RbDy2CuSe4 (Cmcm): calculated and measured properties

Volume
- calculated, r2SCAN+rVV10: 25.73 Å³/atom
- calculated, r²SCAN: 26.21 Å³/atom
- calculated, PBE: 26.74 Å³/atom
- measured: 25.94 Å³/atom (diffraction)